## WMo3Se3Te5 (P3m1)
rev-vdW-DF2 results
atomic volume: 23.5 Å³/atom

## VInF3 (Pm-3m)
PBEsol results
net spin moment: 0.00 μB/atom

## intermetallic RhGa (No. 198), (001)-plane biaxial strain: +2%
optPBE-vdW results
atomic volume: 14.9 Å³/atom
experiment: unstrained RhGa (Pm-3m): volume 13.55 Å³/atom (diffraction)

## KPF₆ (No. 148), +1.8% shear deformation between [0001] and [112̄0]
HSE06 results
me*: 0.59 m_e

## Ar (Fm-3m), at 4 GPa
r2SCAN+D3(BJ) results
remark: doubtful
mh* (harmonic average over directions): 1.577 m_e

## Pt₃TeS₃Se₂ (No. 156)
optB88-vdW results
remark: doubtful: it includes the strain energy of another functional's geometry
formation energy: -0.37 eV/atom

## intermetallic MgRuIrSn (No. 216)
PBEsol results
wavenumber of the lowest-lying optical phonon at the Brillouin zone centre (negative if imaginary): 149.9 1/cm

## BaSrTl₂I₆ (barium strontium thallium iodide) (No. 146)
PBEsol+D3 results
remark: doubtful: it relaxed to a cell whose proportions differ from the given one's by over 8%
mh* (harmonic average over directions): 1.244 m_e

## In₂B₂PAs₃ (No. 8), (010)-plane biaxial strain: +0.75%
HSE06 results
computed minimum direct band gap: 0.448 eV

## A15 Ta₃Sn
SG4 results
atomic volume: 18.3 Å³/atom
experiment: volume 18.36 Å³/atom (diffraction)

## rhombohedral Bi₂Te₃ (No. 166), +2.4% axial strain in the [0001] direction
rVV10 results
mh* (harmonic average over directions): 0.119 m_e
strain energy: 1.788 meV/atom
uniaxial stress σ (positive in tension): 0.644 GPa
experiment: unstrained Bi2Te3 (R-3m): hole mass 0.2 m_e (300 K)

## La₄Ga₂O (lanthanum gallium oxide) (No. 139)
PBEsol results
stiffness matrix element C33: 75.73 GPa
stiffness matrix element C44: 9.06 GPa
Poisson's ratio (Voigt–Reuss–Hill average): 0.354
aggregate compressional wave velocity VP: 3.705 km s⁻¹
isotropic aggregate VS: 1.761 km s⁻¹
elastic Debye temperature θD: 197.9 K